Computed values

tetragonal Al₂FeMn [I4/mmm]
functional: DFT (r2SCAN)
atomic volume: 13.4 Å^3/atom

tetragonal MnAgO₄ [I4₁/a]
functional: DFT (r2SCAN)
atomic volume: 12.2 Å^3/atom
experimental value: MnAgO4 (P21/c): volume = 13.95 Å³/atom (diffraction)

Na2MgSnSi4O12 [P2/c]
functional: DFT (r2SCAN)
atomic volume: 11.1 Å^3/atom

monoclinic VMgP₄O₁₂ [C2/c]
functional: r²SCAN+U
atomic volume: 12.1 Å^3/atom

cubic AlLa₃O [Pm3̄m]
functional: r²SCAN+rVV10
atomic volume: 25.3 Å^3/atom

rhombohedral Al₇Ni₄Se₂ [R3̄m]
functional: DFT (r2SCAN)
atomic volume: 16.4 Å^3/atom

triclinic Pt₄LiNa₃As₄S₈ [P1]
functional: rev-vdW-DF2
atomic volume: 21.6 Å^3/atom

orthorhombic WTa₂TiP₄ [Pmm2]
functional: DFT (r2SCAN)
atomic volume: 15.3 Å^3/atom

Ti2BiN [Cmcm]
functional: DFT (r2SCAN)
atomic volume: 17.6 Å^3/atom

Bi3Ni2CoO8 [Pmc21]
functional: r²SCAN+U
atomic volume: 13.2 Å^3/atom

Pr2SiO4Te [P21/c]
functional: DFT (r2SCAN)
atomic volume: 17.8 Å^3/atom
experimental value: volume = 17.40 Å³/atom (diffraction)

monoclinic Ba₂Te₃Se₃ [Cm]
functional: DFT (r2SCAN)
atomic volume: 31.9 Å^3/atom

monoclinic Be₂CdMgS₄ [P2₁]
functional: DFT (r2SCAN)
atomic volume: 18.6 Å^3/atom

rhombohedral Au₅Ta₆C₄ [R3̄m]
functional: DFT (r2SCAN)
atomic volume: 14.4 Å^3/atom

rhombohedral TiLuN₂ [R3̄m]
functional: DFT (r2SCAN)
atomic volume: 11.2 Å^3/atom

orthorhombic BeCdSe₂ [Pna2₁]
functional: DFT (r2SCAN)
atomic volume: 22.2 Å^3/atom